Calculated properties

PbGeS$_3$ in P2$_1$/c, monoclinic
functional: HSE06
calculated least direct gap: 2.88 eV
observed: band gap = 2.4 eV (monoclinic)

BiLa$_3$O$_4$I$_4$ in P4mm, tetragonal
functional: HSE06
calculated least direct gap: 3.81 eV

RbBr$_2$F in P4/nmm, tetragonal
functional: r2SCAN
calculated least direct gap: 1.90 eV

Tl$_3$CsCl$_4$ in I4mm, tetragonal
functional: r²SCAN+rVV10
calculated least direct gap: 2.77 eV

Eu$_2$TeF$_2$ in I4/mmm, tetragonal
functional: r2SCAN
calculated least direct gap: 0.55 eV

orthorhombic cadmium metastannate
functional: HSE06
calculated least direct gap: 2.57 eV
observed: band gap = 3.0 eV (powder)

V$_2$AlNa$_2$KO$_8$ in P$\bar{3}$m1, trigonal
functional: r2SCAN
calculated least direct gap: 3.69 eV

TlSrLuO4 in Pnma
functional: HSE06
calculated least direct gap: 3.06 eV

LaSrH$_5$ in P4/mmm, tetragonal
functional: r2SCAN
calculated least direct gap: 2.32 eV

HfNH in R$\bar{3}$m, rhombohedral
functional: HSE06
calculated least direct gap: 3.02 eV

InLiF$_4$ in Pbcn, orthorhombic
functional: HSE06
calculated least direct gap: 6.69 eV

ordered Ga$_{0.5}$Al$_{1.5}$O$_3$ in Cm, monoclinic
functional: HSE06
calculated least direct gap: 5.86 eV
observed: Ga0.5Al1.5O3 (alloy, R-3c): band gap = 7.88 eV (film, XPS energy-loss onset)

ordered Sr$_2$NI$_{0.5}$Cl$_{0.5}$ in R$\bar{3}$m, rhombohedral
functional: r²SCAN+rVV10
calculated least direct gap: 2.18 eV

YO(NO3) in Pcca
functional: HSE06
calculated least direct gap: 4.58 eV

K2TiF6 in P-3m1
functional: r2SCAN
calculated least direct gap: 5.48 eV

ordered Sn$_{0.5}$Ge$_{0.5}$O in P2$_1$, monoclinic
functional: HSE06
calculated least direct gap: 3.05 eV

orthorhombic perovskite caesium calcium iodide
functional: HSE06
calculated least direct gap: 5.15 eV

Li3SrAlO4 in P1
functional: HSE06
calculated least direct gap: 5.85 eV

NbNaB$_2$O$_6$ in Cc, monoclinic
functional: HSE06
calculated least direct gap: 4.96 eV

Cs$_3$BN$_2$ in I4/mmm, tetragonal
functional: HSE06
calculated least direct gap: 2.45 eV

TaYON$_2$ in Cc, monoclinic
functional: HSE06
calculated least direct gap: 3.36 eV
density: 8.28 g/cm³
observed: TaYON2 (alloy, Pnma): band gap = 2.1 eV (diffuse reflectance)

zinc dichloride in P$\bar{3}$m1, trigonal
functional: HSE06
calculated least direct gap: 5.98 eV

NaCl-type lithium hydride
functional: HSE06
calculated least direct gap: 3.97 eV

NbS$_2$Cl$_2$ in P$\bar{1}$, triclinic
functional: HSE06
calculated least direct gap: 2.55 eV